Calculated properties

K2Zr(BO3)2 in R-3m, no. 166 by r²SCAN -> volume 12.8 Å^3/atom; vs measured: volume 12.83 Å³/atom (diffraction)
β-Li2BeSiO4 by r²SCAN -> volume 8.8 Å^3/atom; vs measured: volume 8.88 Å³/atom (diffraction)
SrNi2P2 in I4/mmm, no. 139 by r²SCAN -> volume 16.8 Å^3/atom
X2-Lu2SiO5 in C2/c by r²SCAN -> volume 12.8 Å^3/atom; vs measured: volume 12.84 Å³/atom (293 K, diffraction)
Ca3AlN3 in P21/c, no. 14 by r²SCAN -> volume 14.5 Å^3/atom
TlNdSe2 in R-3m, no. 166 by r2SCAN+rVV10 -> volume 30.4 Å^3/atom
HgSbP in P3m1, no. 156 by r2SCAN+rVV10 -> volume 23.9 Å^3/atom
C2H6N4NaO4P in C2/c, no. 15 by r2SCAN+rVV10 -> volume 9.4 Å^3/atom
AlSiTe3 in P-31m, no. 162 by r2SCAN+rVV10 -> volume 29.2 Å^3/atom
ScF3 in P6/mmm, no. 191 by r²SCAN -> volume 17.9 Å^3/atom; vs measured: volume 17.69 Å³/atom (305 K, diffraction)
NaNi(SO4)F in C2/c by r2SCAN+U -> volume 11.3 Å^3/atom
La2O2(CO3) in C2/c, no. 15 by r²SCAN -> volume 14.4 Å^3/atom
Sr2CuHfS5 in Cmc21, no. 36 by r²SCAN -> volume 22.2 Å^3/atom
K2NaGaP2 in Ibam, no. 72 by r2SCAN+rVV10 -> volume 24.9 Å^3/atom; vs measured: volume 25.56 Å³/atom (diffraction)
Mg2HgZnS4 in I-42m, no. 121 by r²SCAN -> volume 22.6 Å^3/atom
NiRhTaO6 in P42nm by r2SCAN+U -> volume 10.8 Å^3/atom
defect chalcopyrite HgIn2Te4 by r2SCAN+rVV10 -> volume 35.1 Å^3/atom; vs measured: volume 33.81 Å³/atom (diffraction)
TlSe-type TlInTe2 by r2SCAN+rVV10 -> volume 32.8 Å^3/atom; vs measured: volume 32.28 Å³/atom (diffraction)
YSbSe3 in P21/m, no. 11 by r2SCAN+rVV10 -> volume 28.4 Å^3/atom
SnMoO4 in I41md by r²SCAN -> volume 11.8 Å^3/atom
Ba2NBr in R-3m, no. 166 by r2SCAN+rVV10 -> volume 28.8 Å^3/atom
YAu2Si2 in I4/mmm, no. 139 by r²SCAN -> volume 18.4 Å^3/atom
Ruddlesden–Popper Ca3Mn2O7 in Cmc21, no. 36 by r2SCAN+U -> volume 11.1 Å^3/atom; vs measured: volume 11.10 Å³/atom (298 K, diffraction)
ZnMoN2 in P63mc, no. 186 by r²SCAN -> volume 10.5 Å^3/atom